Formula	Space group	Case	Functional	Computed energy band gap [eV]	expt.
Sn2V2STe7	P3m1	-	v2-sregTM	0.0	-
hexagonal molybdenum(IV) telluride	-	-	hybrid DFT (HSE06)	1.2	band gap 1.0 eV (2H)
MgCd2HgTe4	P3m1	-	DFT-LDA	0.4	-
Cd2Hg3S2Te3	Imm2	pressure: 3 GPa	DFT (PBEsol)	0.0	-
BaLaNiSbO6	Cm	-	PBEsol+U	2.8	-
Cd5Al2	C2/c	-	AM05	0.0	-
ordered PuAs0.75P0.25	Pm-3m	+1.5% (001) biaxial strain	hybrid DFT (HSE06)	0.0	-
KLaSn2O6	P4/mmm	+1.2% [100] uniaxial strain	DFT (PBEsol)	1.4	-
HfNb3In2	P1	-	HSE12+SOC	0.0	-
CaLa2ZrO6	R-3	-	DFT (PBEsol)	4.2	-
Al3B5N5As3	P3m1	-	DFT-LDA	0.0	-
Zr4BN3	Pm-3m	pressure: 4 GPa	hybrid DFT (HSE06)	0.0	-
Lu2NBi	P4/nmm	pressure: 4 GPa	DFT (PBEsol)	0.0	-
AgZnAsO4	I-4	-	DFT (PBEsol)	0.8	-
Ta2Pt2SiGe	Pm	-	r²SCAN+rVV10	0.0	-
Zr5Ge3	P63/mcm	-1% (0001) biaxial strain	DFT (r2SCAN)	0.0	unstrained Zr5Ge3 (P63/mcm): band gap 0 eV (metallic, no gap)
NbReSe2Te2	P-6m2	-	DFT-LDA	0.0	-
C4N5O3	P-1	pressure: 4.5 GPa	HSE06+D3(BJ)	0.0	-
Cd4MgHgSe4Te2	Pmm2	pressure: 6 GPa	r²SCAN0+SOC	2.1	-
Nb2Ta3Mo4	P-3m1	constrained to the Nb2W3Mo4 lattice	HISS	0.0	-
Ti2NbNi3Cu3Al3	Imm2	pressure: 15 GPa	DFT (r2SCAN)	0.0	-
thortveitite-type indium pyrosilicate	-	-	DFT (r2SCAN)	3.6	-
MoP2 (molybdenum diphosphide)	C2/m	-2.4% [001] uniaxial strain	hybrid DFT (HSE06)	0.0	unstrained MoP2 (orthorhombic Cmc21): band gap 0 eV (metallic, no gap)
C6H8N8O8	C2/m	pressure: 3 GPa	HISS	1.6	-